Calculated properties

half-Heusler TbNiSb [F-43m] by PBEsol (remark: without LO-TO splitting) => highest optical phonon frequency at Γ 177 1/cm
GaAs, under uniaxial strain of -1% in the [111] direction by MACE-MPA-0 (machine-learned potential) (remark: without LO-TO splitting) => highest optical phonon frequency at Γ 251 1/cm [measured: unstrained GaAs (F-43m): highest zone-centre phonon 268.2 cm⁻¹ (far-infrared ellipsometry)]